compound	symmetry	system	experiment	functional	remark	highest-frequency Γ mode without LO–TO splitting [cm-1]
zinc-blende ZnS	F-43m	+1.5% shear strain between [110] and [001]	unstrained ZnS (F-43m): highest zone-centre phonon 277 cm⁻¹ (Raman scattering at room temperature)	PBEsol	without LO-TO splitting	282
MgCd3Se2Te2	P3m1, No. 156	-	-	SevenNet-0 (machine-learned potential)	without LO-TO splitting	238
IrPdNi2Si4	Pm, No. 6	-	-	PET-OMat-S (machine-learned potential)	without LO-TO splitting	399
L10 PtZn	P4/mmm, No. 123	-0.5% equibiaxial strain in (001)	-	SevenNet-l3i5 (machine-learned potential)	without LO-TO splitting	186
beta-carborundum	-	uniaxial [110] strain of +2%	unstrained SiC (3C (zinc blende), F-43m): highest zone-centre phonon 797.5 cm⁻¹ (292 K, FTIR reflectance)	PBEsol	without LO-TO splitting	786
rhombohedral elemental antimony	-	+1.5% equibiaxial strain in (0001)	unstrained Sb (R-3m): highest zone-centre phonon 150.8 cm⁻¹ (single crystal, 290 K, femtosecond pump-probe reflectivity)	PET-MAD-S 1.6 (machine-learned potential)	without LO-TO splitting	156
LuTlPI	R3m, No. 160	-1.2% equibiaxial strain in (0001)	-	PBE+D3(BJ)	without LO-TO splitting	271
HfW2Ti5C8	C2/m, No. 12	-	-	PBE	without LO-TO splitting	726
In2GeS	R3m, No. 160	-	-	PBE	without LO-TO splitting	219
cubic dimagnesium stannide	-	-	highest zone-centre phonon 221 cm⁻¹ (antifluorite, ceramic, 300 K, Raman spectroscopy)	PBEsol	without LO-TO splitting	216
Sr2PdO3	Immm	+1.5% biaxial strain in the (100) plane, other dimensions held	-	MACE-MPA-0 (machine-learned potential)	without LO-TO splitting	471
rutile vanadium(IV) oxide	-	-	VO2 (low-temperature phase, P21/c): highest zone-centre phonon 710 cm⁻¹ (infrared-active, E perpendicular to a_m, infrared spectroscopy)	r2SCAN	without LO-TO splitting	645
Cd2SSe	P3m1, No. 156	-	-	Stillinger-Weber (force field)	without LO-TO splitting	369
rutile germanium oxide	-	ε = -3.6% along [001], all other strain components zero	unstrained GeO2 (rutile, P42/mnm): highest zone-centre phonon 870 cm⁻¹ (single crystal, nonpolarized backscattering Raman)	PET-OMAD-S (machine-learned potential)	without LO-TO splitting	851
TiGeO4	F-43m	-	-	MACE-MPA-0 (machine-learned potential)	without LO-TO splitting	934
In4Se3S	P3m1	-	-	PET-OMat-S+D3(BJ) (machine-learned potential)	without LO-TO splitting	259
ZrPtS2Se2	P2/m, No. 10	-	-	PBE+D3(BJ)	without LO-TO splitting	311
SnSe	-	sheet, on the lattice of GeSe	-	PET-OMat-S (machine-learned potential)	without LO-TO splitting	180
BaSc4Si3	P4/mmm, No. 123	-	-	SevenNet-l3i5 (machine-learned potential)	without LO-TO splitting	268
Al3PN2	Cmc21, No. 36	-	-	PBEsol	without LO-TO splitting	675
YSc7N8	Cmmm, No. 65	-	-	SevenNet-0 (machine-learned potential)	without LO-TO splitting	675
Zn4S3Se	Pm, No. 6	-	-	PBEsol	without LO-TO splitting	329
SrCu3AuSb2	R3m, No. 160	-	-	MACE-MPA-0 (machine-learned potential)	without LO-TO splitting	167
K5PS4Cl2	Amm2	-	-	PBE	without LO-TO splitting	519